First-principles data

At the HSE06 level, orthorhombic Ca2 F6 Ra1 (Immm) shows a calculated band gap of 8.2 eV.
According to HSE06, rhombohedral Al1 C1 O1 Sc1 (R-3m) has a calculated band gap of 1.2 eV.
Experimentally, LaBO3 (Pnma) has a volume of 12.39 Å³/atom (296 K, diffraction). According to r²SCAN, LaBO3 (R3m) has a cell volume per atom of 12 Å³/atom.
According to r2SCAN+rVV10, trigonal Ag1 Te2 Tm1 (P-3m1) has a ΔHf of -1.0 eV per atom.
At the r2SCAN+rVV10 level, trigonal Br1 La1 Ru1 (P-3m1) shows a cell volume per atom of 28 Å³/atom.
At the r²SCAN level, orthorhombic Ac2 O4 Zn1 (Cmce) shows an electron effective mass of 0.60 m0.
At the HSE06 level, SrB2S4 (R3c) shows a calculated band gap of 3.2 eV.
According to r2SCAN+rVV10, Na3TlF6 (R3) has a magnetic moment of 0.0 Bohr magnetons per atom.
According to r²SCAN, tialite (aluminum titanate) has a calculated EP at the smallest direct gap of 0.10 eV.
According to r2SCAN+rVV10, NaBa3Ir4 (P63/mmc) has a calculated band gap of 0.0 eV.
According to r²SCAN, monoclinic Ba1 Ga2 H2 P1 (Cm) has a ΔHf of -0.5 eV per atom.
According to r²SCAN, triclinic Ac2 Mg1 O10 Si3 (P-1) has a clamped-ion dielectric permittivity ε(∞) of 3.34, a min ω_opt(Γ) of 61 cm^-1, a max. Gamma-point phonon frequency (incl. LO/TO splitting) of 1046 cm^-1 and a mean polar phonon frequency of 129 cm^-1.